Within mBJ, cubic NbK2AsO6 (space group Fm-3m, #225) is found to have a calculated lowest direct bandgap of 2.741 eV.
orthorhombic Sr3AsSb (space group Pmmn, #59) (at the lattice parameters of Sr3AsBi) was studied in LDA, where its calculated lowest direct bandgap equals 0.823 eV.
Within HLE16, stannite HgCu2GeTe4 (remark: doubtful: the gap is so narrow that the bands may be crossed or inverted) is found to have a calculated lowest direct bandgap of 0.143 eV.
rhombohedral ZnCd2BeS4 (space group R3m, #160) (+1.2% strain applied along the [11-20] axis) was studied in optB86b-vdW, where its calculated lowest direct bandgap equals 1.479 eV.
Within HSE06, orthorhombic Mg2BaSeS2 (space group Immm, #71) (+1.5% strain applied along the [001] axis) is found to have a calculated lowest direct bandgap of 2.766 eV.
Within CAM-B3LYP, monoclinic TlNa2KBrCl3 (space group Pm, #6) (biaxially strained by -3% in the (001) plane) is found to have a calculated lowest direct bandgap of 7.350 eV, a strain energy E_s of 5.266 meV/atom and a mean in-plane stress σ_∥ (positive = tensile) of -1.016 GPa.
Within B1WC, trigonal TiCsO6Cl (space group P312, #149) (biaxially strained by -2.4% in the (0001) plane) is found to have a calculated lowest direct bandgap of 3.125 eV.
Within AM05, YInSc2Ga2N6 (space group Cm) is found to have a calculated lowest direct bandgap of 1.748 eV.
Mg2ZnO3 (space group I4/mmm) (at 4 GPa) was studied in HSE06, where its calculated lowest direct bandgap equals 5.392 eV.
hexagonal GeO2 (applied [1-100]–[11-20] shear of +2.25%) was studied in HSE06, where its calculated lowest direct bandgap equals 5.493 eV. Experimentally, unstrained GeO2 (hexagonal, quartz type, P3121) has a band gap of 6.6 eV.
Within TASK, orthorhombic AgNaSe (space group Cmme, #67) is found to have a calculated lowest direct bandgap of 3.779 eV.
Within HSE06, monoclinic Pb2ZnBr5Cl (space group Cm, #8) is found to have a calculated lowest direct bandgap of 4.132 eV.
tetragonal NbCsNa2O4 (space group I-42m, #121) (at the lattice parameters of Na2TlNbO4) was studied in HSE06, where its calculated lowest direct bandgap equals 5.636 eV.
Within PBEsol, rhombohedral LuYO3 (space group R32, #155) is found to have a calculated lowest direct bandgap of 4.229 eV.
Cd2ZnTe3 (space group P3m1) was studied in GLLB-SC, where its calculated lowest direct bandgap equals 1.259 eV.
Within MVS, Li3PSe4 (space group P-43m) (on the lattice of Li3PS4) is found to have a calculated lowest direct bandgap of 2.612 eV.
trigonal Cd2MgS3 (space group P-3m1, #164) (biaxially strained by +4.5% in the (0001) plane) was studied in RS-DDH, where its calculated lowest direct bandgap equals 2.441 eV.
Within HSE06, tetragonal ordered NaAl0.5Ga0.5S2 (space group I-42m, #121) is found to have a calculated lowest direct bandgap of 4.226 eV.
Within PBEsol, orthorhombic AuCs2As (space group Cmcm, #63) is found to have a calculated lowest direct bandgap of 0.865 eV.
rhombohedral HgZn6Se3Te4 (space group R3m, #160) (at the lattice parameters of Cd6HgSe3Te4) was studied in HSE06, where its calculated lowest direct bandgap equals 0.310 eV.
Within HSE06, monoclinic In2Cu2SO3 (space group Cm, #8) is found to have a calculated lowest direct bandgap of 1.491 eV.
Within HSE06, Zn7S3Te4 (space group Imm2) is found to have a calculated lowest direct bandgap of 1.604 eV.
Within DD-PBE0, α-Al4SiC4 (biaxially strained by -0.75% in the (0001) plane) is found to have a calculated lowest direct bandgap of 2.675 eV. In experiments on unstrained Al4SiC4 (hexagonal wurtzite-type Al4SiC4, P63mc), the smallest direct gap is 3.2 eV (phase modulated spectroscopic ellipsometry).
rhombohedral NaLaS2 (space group R3m, #160) was studied in HSE06, where its calculated lowest direct bandgap equals 3.688 eV.
HP1-SiS2 (+1.6% strain applied along the [010] axis) was studied in r2SCAN+D3(BJ), where its calculated lowest direct bandgap equals 3.645 eV.
Within GW (G0W0@HSE06), triclinic Ag4S3O3 (space group P1, #1) (biaxially strained by +2% in the (100) plane) (remark: doubtful) is found to have a calculated lowest direct bandgap of 0.949 eV.
Within HSE06, monoclinic V2Mg2O7 (space group C2/m, #12) (biaxially strained by -0.5% in the (100) plane) is found to have a calculated lowest direct bandgap of 4.241 eV.
Within HSEsol, Hg3S2Se (space group Cmc21) is found to have a calculated lowest direct bandgap of 0.170 eV.
Within vdW-DF2, OsSi4As4 (space group P1) is found to have a calculated lowest direct bandgap of 1.000 eV.
Within DD-RSH-CAM, Cd8Se3Te5 (space group P3m1) is found to have a calculated lowest direct bandgap of 1.381 eV.
trigonal Al2GaP3 (space group P3m1, #156) (+1% strain applied along the [0001] axis) was studied in HSE06@PBE, where its calculated lowest direct bandgap equals 2.989 eV.
monoclinic SbO2F (space group Cc, #9) was studied in DD-RSH-CAM, where its calculated lowest direct bandgap equals 4.113 eV.